HSE06+D3 gives TiP₂O₆F₂ in #164 (-1.5% biaxial strain parallel to (0001)) (remark: without LO-TO splitting) a highest zone-center phonon of 1215 cm-1. DFT (PBEsol) gives θ-Al2O3 in C2/m (at 6 GPa) (remark: without LO-TO splitting) a highest zone-center phonon of 844 cm-1. In experiments on Al2O3 (corundum, R-3c) at ambient pressure, the highest zone-centre phonon is 751 cm⁻¹ (ceramic, Raman backscattering). r2SCAN meta-GGA predicts that In₂Ga₂PSb₃ in #8 (at 3 gigapascals) (remark: without LO-TO splitting) has a highest zone-center phonon of 353 cm-1. PET-OMAD-S+D3(BJ) (machine-learned potential) predicts that CaRuCdH₆ in #8 (remark: without LO-TO splitting) has a highest zone-center phonon of 1932 cm-1. DFT (PBEsol) gives Ta₂WNb₂C₅ in #156 (remark: without LO-TO splitting) a highest zone-center phonon of 707 cm-1. HISS predicts that WRh in #51 (+2.4% biaxial strain parallel to (010)) (remark: without LO-TO splitting) has a highest zone-center phonon of 198 cm-1. DFT (PBEsol) gives Ag4Cl3Br in I-42m (+1.5% uniaxial strain along [001], other dimensions held) (remark: without LO-TO splitting) a highest zone-center phonon of 197 cm-1. EAM (force field) predicts that Ti₄NiAg in #65 (at the lattice parameters of Ti₄PdAg) (remark: doubtful: it relaxed to a cell whose proportions differ from the given one's by over 8%; without LO-TO splitting) has a highest zone-center phonon of 263 cm-1. r2SCAN meta-GGA gives MoNi₅ in #65 (remark: without LO-TO splitting) a highest zone-center phonon of 271 cm-1. r2SCAN meta-GGA gives Ga₄AsPSb₂ in #82 (remark: without LO-TO splitting) a highest zone-center phonon of 341 cm-1. PET-OMat-S (machine-learned potential) gives Mg₂RhAl₃ in #194 (remark: without LO-TO splitting) a highest zone-center phonon of 467 cm-1. DFT (PBEsol) gives pyrochlore-type Sc₂Si₂O₇ (-1% biaxial strain parallel to (111)) (remark: without LO-TO splitting) a highest zone-center phonon of 883 cm-1. DFT (PBEsol) predicts that Pb₉Te₂Se in #12 (remark: doubtful: it relaxed to a cell whose proportions differ from the given one's by over 8%; without LO-TO splitting) has a highest zone-center phonon of 130 cm-1. DFT (PBEsol) gives Na₂TeCl₄I₂ in #87 (remark: without LO-TO splitting) a highest zone-center phonon of 266 cm-1. r2SCAN meta-GGA gives Ga5P3As2 in I-4m2 (remark: without LO-TO splitting) a highest zone-center phonon of 378 cm-1. r2SCAN meta-GGA predicts that KCuO in I4/mmm (remark: without LO-TO splitting) has a highest zone-center phonon of 608 cm-1.